{"formula": "Co₆Zn₃Al₂Ga", "sg": "Cmmm, #65", "case": "on the lattice of Ir6Zn3Al2Ga", "xc": "r2SCAN meta-GGA", "electronic density of states near the Fermi level (within about 0.4 eV) [states/eV per atom]": 0.871}
{"formula": "Ti₂TaMoC₃", "sg": "P1̄, #2", "case": "+0.5% biaxial strain in the (010) plane", "xc": "r2SCAN meta-GGA", "electronic density of states near the Fermi level (within about 0.4 eV) [states/eV per atom]": 0.418, "strain energy per atom [meV atom⁻¹]": 0.849, "mean in-plane stress σ∥ (positive = tensile) [GPa]": 2.262}
{"formula": "SnNbPt₂Se₈", "sg": "P2/m, #10", "xc": "GGA-PBEsol", "electronic density of states near the Fermi level (within about 0.4 eV) [states/eV per atom]": 0.313}
{"formula": "URh₂Ge₂", "sg": "I4/mmm, #139", "case": "+1.6% uniaxial strain along [100]", "xc": "HSE06 hybrid DFT", "electronic density of states near the Fermi level (within about 0.4 eV) [states/eV per atom]": 0.322, "maximum local spin moment [μB]": 2.365}
{"formula": "ZrMn6GaSi5", "sg": "P-6m2", "xc": "HSE06 hybrid DFT", "electronic density of states near the Fermi level (within about 0.4 eV) [states/eV per atom]": 0.316, "spin polarisation in the vicinity of the Fermi level [%]": -11.04, "maximum local spin moment [μB]": 3.870}
{"formula": "FeRuCo₁₆", "sg": "C2/m, #12", "xc": "GGA-PBEsol", "electronic density of states near the Fermi level (within about 0.4 eV) [states/eV per atom]": 1.265, "spin polarisation in the vicinity of the Fermi level [%]": -38.66, "maximum local spin moment [μB]": 2.644}
{"formula": "CrMoP₂", "sg": "P6̄m2, #187", "case": "P-6m2 order with 12% unlike pairs", "xc": "HSEsol", "electronic density of states near the Fermi level (within about 0.4 eV) [states/eV per atom]": 0.329}
{"formula": "ZnCd₃Ta₂Pd₁₈", "sg": "I4mm, #107", "xc": "SOGGA11", "electronic density of states near the Fermi level (within about 0.4 eV) [states/eV per atom]": 0.719}
{"formula": "TaNb₃As₄Se₄", "sg": "C2, #5", "xc": "OFR2", "electronic density of states near the Fermi level (within about 0.4 eV) [states/eV per atom]": 0.592}
{"formula": "V₃WTi₂C₆", "sg": "P3̄m1, #164", "xc": "r2SCAN meta-GGA", "electronic density of states near the Fermi level (within about 0.4 eV) [states/eV per atom]": 0.431}
{"formula": "ordered Hf₀.₇₅Ti₀.₂₅P", "sg": "P6̄m2, #187", "case": "P-6m2 order with 0% unlike pairs", "xc": "GGA-PBEsol", "electronic density of states near the Fermi level (within about 0.4 eV) [states/eV per atom]": 0.302, "energy relative to the P3m1 ordering [meV atom⁻¹]": 1.411}
{"formula": "IrCoNi2Al4", "sg": "Cm", "xc": "GGA-PBEsol", "electronic density of states near the Fermi level (within about 0.4 eV) [states/eV per atom]": 0.487, "spin polarisation in the vicinity of the Fermi level [%]": -2.46, "maximum local spin moment [μB]": 0.304, "energy relative to the Pmm2 ordering [meV atom⁻¹]": 3.666}
{"formula": "silver(II) hexafluoroantimonate (AgSb₂F₁₂)", "sg": "P1̄, #2", "case": "+0.8% biaxial strain in the (001) plane", "xc": "HSE06+D3(BJ)", "remark": "doubtful: the average over energy may be far from the value at the Fermi level itself, and can even change the other way", "electronic density of states near the Fermi level (within about 0.4 eV) [states/eV per atom]": 0.170}
{"formula": "Ta₈Nb₂Pd", "sg": "C2/m, #12", "case": "+1.6% uniaxial strain along [010]", "xc": "EV93", "electronic density of states near the Fermi level (within about 0.4 eV) [states/eV per atom]": 0.977}
{"formula": "Mg₃PdAu₅Zn₃", "sg": "Imm2, #44", "case": "+1.5% uniaxial strain along [100]", "xc": "DFT-LDA", "electronic density of states near the Fermi level (within about 0.4 eV) [states/eV per atom]": 0.257}
{"formula": "Ti₇C₂N₅", "sg": "C2/m, #12", "xc": "GGA-PBEsol", "electronic density of states near the Fermi level (within about 0.4 eV) [states/eV per atom]": 0.365}
{"formula": "URh2Si2", "sg": "I4/mmm", "case": "+3.6% biaxial strain in the (110) plane", "xc": "r2SCAN meta-GGA", "electronic density of states near the Fermi level (within about 0.4 eV) [states/eV per atom]": 0.545, "maximum local spin moment [μB]": 2.411, "experimental value": "unstrained URh2Si2 (I4/mmm): ordered moment 1.96 μB (powder, for U, 4.2 K, neutron diffraction)"}
{"formula": "Rb₃NiO₂", "sg": "P4₂/mnm, #136", "case": "no spin", "xc": "PBEsol+U", "electronic density of states near the Fermi level (within about 0.4 eV) [states/eV per atom]": 0.493}
{"formula": "copper zinc germanium sulfide (Cu₂ZnGeS₄)", "sg": "Ama2, #40", "case": "on the lattice of Cu2ZnSnS4", "xc": "r2SCAN meta-GGA", "electronic density of states near the Fermi level (within about 0.4 eV) [states/eV per atom]": 0.320}
{"formula": "TaSn₂PtS₈", "sg": "P2/m, #10", "case": "+0.5% biaxial strain in the (001) plane", "xc": "DFT-LDA", "remark": "doubtful: the average over energy may be far from the value at the Fermi level itself, and can even change the other way", "electronic density of states near the Fermi level (within about 0.4 eV) [states/eV per atom]": 0.237}
{"formula": "HfTaW₂O₈", "sg": "C2/m, #12", "case": "on the lattice of HfTaTi2O8", "xc": "MGGAC", "remark": "doubtful: the cells may be in different spin or electronic states, so their differences needn't come from the stated change", "electronic density of states near the Fermi level (within about 0.4 eV) [states/eV per atom]": 0.678}
{"formula": "Ag₅Cu₄Ge₂Sb", "sg": "P3m1, #156", "case": "on the lattice of Ni5Cu4Ge2Sb", "xc": "GGA-PBEsol", "electronic density of states near the Fermi level (within about 0.4 eV) [states/eV per atom]": 0.241}
{"formula": "phosphorus (P)", "sg": "Pa3̄, #205", "case": "at 6 GPa", "xc": "HSE06+D3(BJ)", "remark": "doubtful", "electronic density of states near the Fermi level (within about 0.4 eV) [states/eV per atom]": 0.228}
{"formula": "Ru2CoNiAl4", "sg": "P4/mmm", "case": "P4/mmm order with 33% unlike pairs", "xc": "vdW-DF2", "electronic density of states near the Fermi level (within about 0.4 eV) [states/eV per atom]": 0.586, "total energy minus that of the P4/mmm configuration in which 100% of pairs are unlike [meV atom⁻¹]": 29.79}